Simulation summary

Crystal; Space group; Case; experimental value; Functional; Remark; Calculated smallest direct gap [eV]
dolomite-type SrB2SnO6; -; -; -; HSE06@PBE; -; 5.856
ordered AlAs0.5Sb0.5; R3m, no. 160; at 2 GPa; -; HSE06@PBE; -; 1.219
ordered ZnSn0.5Ge0.5O3; R3, no. 146; +2.25% equibiaxial strain in (0001), other strain components zero; -; HSE06@PBE; -; 3.417
4H-ZnS; P63mc; -; band gap = 3.85 eV (4H); GGA-PBE; -; 2.045
rock-salt lithium hydride; -; +1% isotropic strain within the (001) plane; -; HSE06@PBE; -; 3.959
ZrS2 (zirconium disulfide); Pca2_1, no. 29; uniaxially strained by +0.75% along [100]; -; rev-vdW-DF2; -; 1.139
In2PAs; F-43m; -2.4% biaxial strain in the (001) plane; -; HSE06@PBE; -; 0.829
Na3PS4; P-421c; at 1.5 GPa; Na3PS4 (P-421c) at ambient pressure: band gap = 4.05 eV (powder, UV-vis diffuse reflectance); HSE06@PBE; -; 3.138
low quartz (silica); -; -1.5% isotropic strain within the (11-20) plane; unstrained SiO2 (P42/mnm): optical gap = 8.75 eV (single crystal, 290 K, optical absorption threshold); GGA-PBEsol; -; 6.111
orthorhombic cesium lead bromide; Pnma, no. 62; -; -; PBE0; -; 4.534
TiSnS4; -; 2D sheet, +2.4% in-plane biaxial strain; -; WC; doubtful: the gap is so narrow that the bands may be crossed or inverted; 0.650
RbBe2BO3F2; R32; -; optical gap = 8.18 eV (UV absorption edge); GGA-PBE; -; 6.198